Simulation summary

[r²SCAN+rVV10] F5PbTl3 [P4/nmm]: crystallographic density Dx = 8.97 g/cm³, energy above the convex hull of competing phases = 14 meV/atom, crystal binding energy relative to isolated atoms = 3.73 eV/atom
[GGA-PBE] Br6Rb2Sn [P4/mnc]: cell volume per atom = 37.3 A^3/atom
[HSE] N2NaU [R-3m]: magnetic moment per atom = 0.00 μB/atom
[r²SCAN] F6Na2NiSr [Pc], element: Na: mean binding energy of sodium in the compound = 4.73 eV/atom, V_avg for 100% Na extraction = 4.73 V, volume expansion on Na insertion, relative to the empty host = 18.4 %, energy above competing phases after complete Na removal = 21 meV/atom, theoretical gravimetric energy density (Na-ion cathode) = 827 Wh/kg
[GGA-PBE] Co7Fe6 [R-3m]: calculated band gap Eg = 0.00 eV
[r²SCAN+rVV10] B2Be5C2 [P3m1]: formation enthalpy = -0.14 eV/atom
[r²SCAN] EuGeNi [P2_1/c]: cell volume per atom = 20.3 A^3/atom
[HSE] AgAsCs2I6 [P-3m1]: calculated band gap Eg = 2.31 eV
[r²SCAN+rVV10] AgSrBiTe3 [Cmcm]: magnetic moment per atom = 0.00 μB/atom
[r²SCAN] NbPa3S4 [R-3m] (remark: the magnetic order is undecided): maximum magnetic moment on an individual atom = 0.68 μ_B, volume magnetization μ0M = 0.11 T, magnitude of the spin polarization at the Fermi level = 57 %, energy of the lowest non-ferromagnetic order relative to the ferromagnetic state = -4 meV per magnetic atom
[r²SCAN] Lu3N4U [I4/mmm]: magnetic moment per atom = 0.00 μB/atom
[r²SCAN+rVV10] Ag3Bi2Cs2Rb [R-3m]: magnetic moment per atom = 0.00 μB/atom
[r²SCAN] FeIr5Mn4 [P4/m]: magnetic moment per atom = 0.00 μB/atom
[r²SCAN] cubic Ag2O [Pn-3m]: formation enthalpy = -0.15 eV/atom [lab value: formation enthalpy -30.13 kJ/mol (298 K)]
[r²SCAN] CsNa3Th2F12 [P3]: formation enthalpy = -3.83 eV/atom
[r²SCAN] AuK3Se2 [R-3c]: formation enthalpy = -1.13 eV/atom
[r²SCAN] BaH2O4 [C2/c]: formation enthalpy = -1.18 eV/atom
[r²SCAN] Ba8NiY [P-3m1]: calculated band gap Eg = 0.00 eV
[r²SCAN] FeNNa2S [I2_12_12_1]: magnetic moment per atom = 0.00 μB/atom
[rev-vdW-DF2] LiSn2P2 [R-3m]: formation enthalpy = -0.21 eV/atom
[r²SCAN+D3] F13RbSb4 [P1]: cell volume per atom = 17.4 A^3/atom [lab value: F13RbSb4 (I4/m): volume 16.92 Å³/atom (diffraction)]
[r²SCAN] FN3Na2 [R-3m]: cell volume per atom = 13.2 A^3/atom
[r²SCAN] BeMnO6Pr2 [R-3] (remark: 4f moments left out): maximum magnetic moment on an individual atom = 2.44 μ_B, volume magnetization μ0M = 0.00 T, energy of the lowest non-ferromagnetic order relative to the ferromagnetic state = -12 meV per magnetic atom
[HSE] FeO3Zn2 [Cmc2_1]: calculated band gap Eg = 0.75 eV